BiAg3Se4 in I-42m was studied in r2SCAN+SOC, where its density of states within about 0.2 eV of the Fermi level equals 0.483 states/eV per atom. Within PET-OMAD-S (machine-learned potential), GeSi5N8 in F-43m is found to have a volume of 8.5 Å³ per atom. CdZr4 in I4/mmm was studied in PBEsol, where its lowest optical phonon at the zone centre (negative if imaginary) equals 70.04 cm⁻¹, its resistivity from phonons at 300 K (in the basal plane) equals 49.50 μΩ cm, its resistivity from phonons at 300 K (along c) equals 76.20 μΩ cm, its electron-phonon coupling constant λ equals 0.687 and its electrons' mean free path at 300 K equals 2.845 nm. Within r2SCAN+D4, CuC4N2H4Cl2 in C2/m (P = 1.5 GPa) is found to have a volume of 10.7 Å³ per atom. Experiment gives CuC4N2H4Cl2 (C2/m) at ambient pressure a volume of 11.66 Å³/atom (293 K, diffraction). Within rev-vdW-DF2, P2Se3 (diphosphorus triselenide) in P-3m1 is found to have a lowest optical phonon at the zone centre (negative if imaginary) of 31.90 cm⁻¹. Cs3RbNa2As2 in P3m1 (on the lattice of Cs3RbNa2P2) was studied in HSE06 (remark: doubtful: it relaxed to a cell whose proportions differ from the given one's by over 8%), where its calculated smallest direct gap equals 0.631 eV. Within r2SCAN, WVGe2Si2 in Cm is found to have an electron-phonon coupling constant λ of 0.235 and an electrons' mean free path at 300 K of 9.681 nm. Cd2Sn2S3Se in Cm (on the lattice of Pb2Sn2S3Se) was studied in PBEsol (remark: without LO-TO splitting), where its highest zone-center phonon frequency equals 249 cm⁻¹. Within r2SCAN+rVV10, NiPSe3 (nickel phosphorus triselenide) in C2/m (ε_biax = +3.6% in the (001) plane) (remark: not the ground state) is found to have a net magnetic moment of 0.40 μB per atom. Na4Br3F in Pm-3m was studied in r2SCAN, where its hole mass (harmonic mean over directions) equals 1.451 m_e. ScNi2Al in P4/mmm was studied in optB86b-vdW, where its density of states within about 0.2 eV of the Fermi level equals 0.641 states/eV per atom and its mean Fermi velocity equals 4.428 10⁵ m/s. Within r2SCAN0, wurtzite CdSe in P63mc is found to have a calculated smallest direct gap of 2.489 eV. Experimentally, it has a band gap of 1.74 eV (α, 298 K). Si7C in Pmm2 (+2.4% uniaxial strain along [010]) was studied in HSE06 (remark: doubtful: the run may have ended in a false, metastable or unconverged electronic or spin state), where its volume equals 17.3 Å³ per atom. Within PET-OMat-S (machine-learned potential), ordered Pd2Si0.5Ge0.5 in Imma is found to have a volume of 15.4 Å³ per atom. Within B1WC, In3Al3Sb2As4 in P3m1 is found to have a calculated smallest direct gap of 0.999 eV. Within HSE06, Cu2IrPt in Fm-3m (remark: doubtful: it includes the strain energy of another functional's geometry) is found to have a formation energy of 0.18 eV per atom.